Simulation summary

| crystal | symmetry | method | result | experimental value |
|---|---|---|---|---|
| cubic Be17 Ru3 | Im-3, cubic | r2SCAN | N(E_F) 0.14 per eV per atom | - |
| triclinic PtC10N2H8Cl4 | P-1, triclinic | r²SCAN+rVV10 | energy above the hull (EAH) 278 meV atom⁻¹; cohesive energy E_c 4.82 eV atom⁻¹; theoretical density 2.66 g/cm³; heat of formation with spin-orbit effects included -0.145 eV atom⁻¹ | - |
| Sr6Pd5O15 | C2 | r²SCAN shifted to the HSE06 gap | theoretical absorption onset relative to the band gap 0.09 eV; direct absorption onset at α = 10 μm⁻¹ 3.23 eV; direct-transition absorption coefficient α(589 nm) 0.00 per μm; ideal solar cell efficiency η (thickness L = 0.5 μm, direct absorption) 9.6 % | - |
| cubic Ag3 Ta1 Te4 | P-43m, cubic | r²SCAN+rVV10 | band-gap shift per unit pressure -32.6 meV/GPa; theoretical slope of E_g versus the natural logarithm of volume 0.72 eV; theoretical derivative of the smallest direct gap with respect to ln V 0.53 eV; K 22.2 GPa | - |
| tetragonal Fe2 Ge2 Ho1 | I4/mmm, tetragonal | r2SCAN | mean Fe spin moment together with the spin it induces in its surroundings 2.63 μB | - |
| Sr2Cu6ZnAl | C2/m | r2SCAN | bare intraband plasma frequency ħω_p 4.10 eV; lowest principal unscreened plasma frequency 3.39 eV; lowest-energy plasmon 10.86 eV; plasmonic quality factor −ε_1/ε_2 at 633 nm 0.99; total solar absorptance of an opaque surface 29 %; visible light transmission (VLT) through a 10 nm film 37 % | - |
| orthorhombic Ce1 N3 Np1 | Pnma, orthorhombic | r2SCAN | theoretical total gap width in the non-metallic spin channel 1.72 eV | - |
| orthorhombic Ca3 Ga3 Si2 | Cmcm, orthorhombic | r2SCAN | mean interband ε″ (800–2500 nm) 19 | - |
| triclinic C8H11Br3Ti | P-1, triclinic | r²SCAN+rVV10 | electric field gradient V_zz at Ti -1.14 ×10²¹ V/m²; Ti quadrupolar asymmetry parameter η_Q 0.51; modulus of the titanium nuclear quadrupole coupling e²Qq/h 6.79 MHz; highest NQR transition frequency for Ti 1.41 MHz | - |
| tetragonal Mg6 Pt1 Rh2 | P42/mnm, tetragonal | r2SCAN | number of electrons in occupied 4d states per Rh atom 9.0; DOS-weighted average of E − E_F over occupied Rh 4d states -1.97 eV; number of electrons in occupied 5d states per Pt atom 9.5; DOS-weighted average of E − E_F over occupied Pt 5d states -3.61 eV | - |
| tetragonal Cu1 Nb2 Rh1 | P4/mmm, tetragonal | r2SCAN | electric field gradient V_zz at Nb -1.58 ×10²¹ V/m²; Nb quadrupolar asymmetry parameter η_Q 0.75; modulus of the niobium nuclear quadrupole coupling e²Qq/h 12.2 MHz; highest NQR transition frequency for Nb 1.94 MHz; electric field gradient V_zz at Rh -2.62 ×10²¹ V/m²; Rh quadrupolar asymmetry parameter η_Q 0.00 | - |
| Na2AgMnF8 | Cmmm | r²SCAN+U | spacing between the uppermost valence band and the next one of like spin 0.60 eV | - |
| tetragonal In1 Pt2 Sc1 Sr1 | I-4m2, tetragonal | r2SCAN | Fermi-level DOS projected onto Sr 4d orbitals (per eV per Sr atom) 0.45; Fermi-level DOS projected onto Sc 3d orbitals (per eV per Sc atom) 0.75; Fermi-level DOS projected onto Pt 5d orbitals (per eV per Pt atom) 0.20; Fermi-level DOS projected onto In 5s orbitals (per eV per In atom) 0.055; Fermi-level DOS projected onto In 5p orbitals (per eV per In atom) 0.64 | - |
| tetragonal Ga3 Hf1 Pt4 Sr2 | P-4m2, tetragonal | r2SCAN | minimum Pt–Ga interatomic distance 2.54 Å; minimum Hf–Pt interatomic distance 2.67 Å; minimum Sr–Ga interatomic distance 3.28 Å | - |
| tetragonal Ca1 Ga1 Sn2 | P4/mmm, tetragonal | r2SCAN | modulus of the gallium nuclear quadrupole coupling e²Qq/h 16.4 MHz; highest NQR transition frequency for Ga 8.20 MHz; electric field gradient V_zz at Sn 11.9 ×10²¹ V/m²; Sn quadrupolar asymmetry parameter η_Q 0.64 | - |
| SrSi | Immm | r2SCAN | formation energy from the elements -0.5 eV atom⁻¹ | SrSi (Cmcm): formation enthalpy -103.4 kJ/mol (powder, 298 K, Knudsen effusion mass spectrometry and weight loss) |